Calculated properties

With HSE06+BSE, we obtain for InCa₂KCl₆ (R3, No. 146) a binding energy of the lowest Q = 0 exciton of 0.770 eV, an excitation energy of the lowest-lying bright excitonic state of 3.934 eV and a real part of the complex refractive index at 589 nm with excitonic effects of 1.970.
With HSE06, we obtain for Y4Co2Pt2BC (I4/mmm) a ΔH_f of -0.5 eV atom⁻¹.
Calculations on AgCuSr₂F₈ (Fmmm, No. 69) with HSEsol yield a highest spin moment of any atom of 0.818 Bohr magnetons and a formation energy referenced to the I4/mcm phases of SrAgF₄ and SrCuF₄ of -53.63 meV per atom.
With SevenNet-0 (machine-learned potential), we obtain for CuMnIr₂Mg₈ (P422, No. 89) (remark: not the ground state) a G_VRH of 9.24 GPa, a Hill-averaged Young's modulus of 26.15 GPa, a max. Γ phonon freq. (computed cell) of 261.3 cm^-1, a formation energy referenced to the I422 phases of Mg₄IrCu and Mg₄IrMn of -9.879 meV per atom and a VRH Poisson's ratio of 0.416.
With PBEsol, we obtain for Al₂PBi (I4̄2d, No. 122) a reciprocal of the direction-averaged inverse hole effective mass of 0.200 mₑ.
Calculations on AlAuTi (P6̄m2, No. 187) with r²SCAN yield a D(E) averaged from about 0.2 eV below to about 0.2 eV above E_F of 0.700 states/eV per atom, a mean magnitude of the group velocity on the Fermi surface of 3.409 10⁵ m/s and a total energy with respect to the F4̄3m structure of 13.61 meV per atom.
As measured, IrO2 (P42/mnm) has a volume of 10.68 Å³/atom (diffraction). With rev-vdW-DF2, we obtain for pyrite-type IrO₂ a mean atomic volume of 10 Å3/atom.
With PET-OMAD-S (machine-learned potential), we obtain for Mg₃AsCl₃ (Pm3̄m, No. 221) a lowest zone-center optical phonon frequency (negative if imaginary) of 84.92 cm^-1.
Calculations on Co₃Ir₃CrV (P6̄m2, No. 187) with MACE-MPA-0 (machine-learned potential) (remark: without LO-TO splitting) yield a maximum zone-center phonon frequency (no LO-TO splitting) of 258 cm^-1.
Calculations on In₄HgSb₄Se (R3m, No. 160) (lattice fixed to that of HgIn₄As₄Se) with HISS yield a computed lowest direct bandgap of 0.606 eV.
With PBEsol, we obtain for Zn₂MgPd₉ (P3̄m1, No. 164) a D(E) averaged from about 0.4 eV below to about 0.4 eV above E_F of 0.863 states/eV per atom, a G_VRH of 44.61 GPa, a Hill-averaged Young's modulus of 123.2 GPa, a max. Γ phonon freq. (computed cell) of 281.9 cm^-1, a formation energy referenced to the Pm3̄m phases of Pd₃Zn and Pd₃Mg of 2.123 meV per atom and a VRH Poisson's ratio of 0.381.
Calculations on Al₂BAs₃ (I4̄m2, No. 119) (P = 4 GPa) with PBEsol yield a mean atomic volume of 19 Å3/atom.
With GW (G0W0 from r2SCAN), we obtain for kesterite SnZnCu₂S₄ (+3% strain applied along the [001] axis) a computed E_g of 0.8 eV.
Calculations on AgH3N3C3O3Cl (R3m) with HISS yield a computed E_g of 6.3 eV.
Calculations on CdSn₄STe₄ (R3m, No. 160) with PET-OMat-S (machine-learned potential) (remark: without LO-TO splitting) yield a maximum zone-center phonon frequency (no LO-TO splitting) of 177 cm^-1.
Calculations on GeSb2Se4 (R-3m) (at 1.5 GPa) with HSE06 yield a computed lowest direct bandgap of 0.215 eV.